Computed values

formula; symmetry; case; measured; functional; remark; result
Co2Cu3Al4; Pmmm, No. 47; -; -; PET-OMat-S (machine-learned potential); without LO-TO splitting; top zone-centre optical mode 382 1/cm
PbZn7O8; P3m1, No. 156; -; -; MACE-MPA-0+D3(BJ) (machine-learned potential); -; bulk elastic modulus 111 GPa
ZrS3; Cmcm, No. 63; at 1.5 GPa; -; GFN1-xTB (tight binding); doubtful: it relaxed to a cell whose proportions differ from the given one's by over 8%; V/N 19 Å³/atom
Nb6PdGa; Pm-3; -; -; PET-OMat-S (machine-learned potential); -; "polycrystalline longitudinal sound velocity 5.053 km/s; polycrystalline transverse sound velocity 2.399 km/s; θ_D from the mean sound velocity 309.1 K"
Hf2TaZrS8; P3m1; -; -; rSCAN; -; calculated band-gap energy 0.0 eV
FeB2; P6/mmm, No. 191; fixed AlB2 cell; -; AM05; -; net spin moment 0.9 μ_B/atom
Ag5Cu3; P2/m, No. 10; ε_biax = +1.6% in the (001) plane; -; GGA-PBEsol; -; calculated band-gap energy 0.0 eV
ZnV2Se4; C2/m, No. 12; ε_biax = +0.5% in the (001) plane; -; r²SCAN; -; V/N 19 Å³/atom
Zr2TiZn3; P4/mmm, No. 123; -; -; SevenNet-l3i5 (machine-learned potential); doubtful: it relaxed to a cell whose proportions differ from the given one's by over 8%; ΔH_f -0.3 eV/atom
Zr3PtS8; P-3m1; -; -; vdW-DF-cx; -; calculated minimum direct band gap 1.231 eV
Nb6CoRh; P-4m2, No. 115; -; -; r²SCAN; -; electronic density of states near the Fermi level (within about 0.4 eV) 0.880 states/eV per atom
PtAl3; P6_3/mmc, No. 194; -; -; GGA-PBEsol; -; V/N 16 Å³/atom
Sc2BiSbS6; Cm; on the lattice of Sc2BiSbSe6; -; TASK; -; calculated minimum direct band gap 2.218 eV
GaSe; Fm-3m; -; GaSe (P63/mmc): volume = 24.24 Å³/atom (diffraction); r²SCAN; -; V/N 21 Å³/atom
CoV; Pm-3m, No. 221; uniaxially strained by +1% along [110]; -; OFR2; -; net spin moment 1.0 μ_B/atom
In2B2Al3As7; R3m, No. 160; ε_biax = -3% in the (0001) plane; -; HSE; -; calculated band-gap energy 0.2 eV
H-phase Ti2AlC; -; ε_biax = +4.5% in the (10-10) plane; -; r²SCAN; -; "electronic density of states near the Fermi level (within about 0.2 eV) 0.344 states/eV per atom; total energy per atom referenced to zero strain 54.75 meV per atom; mean in-plane stress (negative in compression) 12.83 GPa"
V4MoSi3; I4/mcm, No. 140; -; -; SevenNet-l3i5 (machine-learned potential); without LO-TO splitting; top zone-centre optical mode 505 1/cm
alpha-Li3N; -; -; volume = 11.36 Å³/atom (diffraction); HSE; -; V/N 11 Å³/atom
TaNiGa; P-62m, No. 189; -; -; rSCAN; doubtful: it includes the strain energy of another functional's geometry; ΔH_f -0.4 eV/atom
monoclinic InNbO4; -; uniaxially strained by +1.6% along [100]; -; HSE; -; calculated minimum direct band gap 4.930 eV
Co5Pd; P4/mmm, No. 123; -; -; GGA-PBEsol; -; V/N 11 Å³/atom
CrRuFe2P4; Pm, No. 6; -; -; LDA; doubtful: it includes the strain energy of another functional's geometry; ΔH_f -0.7 eV/atom
IrCo5Pt2; Amm2, No. 38; -; -; GGA-PBEsol; -; ΔH_f 0.0 eV/atom
rock-salt YS; Fm-3m, No. 225; -; band gap = 0 eV (a metal, no gap); rSCAN; -; calculated band-gap energy 0.0 eV
BaNi4O8; R-3m; -; -; HSE; doubtful: it includes the strain energy of another functional's geometry; ΔH_f -1.3 eV/atom
CdSiP2; P-4m2; -; CdSiP2 (I-42d): formation enthalpy = -108.8 kJ/mol; SevenNet-l3i5 (machine-learned potential); -; ΔH_f -0.2 eV/atom
Ta2Co3NiSi6; R3m, No. 160; at 3 GPa; -; r²SCAN; -; volume change -1.528 %
Ti5CuAl4; P4/mmm, No. 123; -; -; r²SCAN; -; electronic density of states near the Fermi level (within about 0.2 eV) 0.788 states/eV per atom
C10H10Br2N2Pd; C2/m, No. 12; -; -; r²SCAN+rVV10; -; ΔH_f -0.1 eV/atom
ordered CsCaAs0.5Sb0.5; P4mm, No. 99; fixed Cs2Sr2AsSb cell; -; GGA-PBEsol; -; "average nearest-neighbor distance ⟨d_NN⟩ 3.379 Å; average Ca-site bond length (4 nearest neighbors) 3.109 Å"
V4Fe2NiPtSn4; I-4, No. 82; fixed Nb4Fe2NiPtSn4 cell; -; HSE; -; calculated band-gap energy 0.8 eV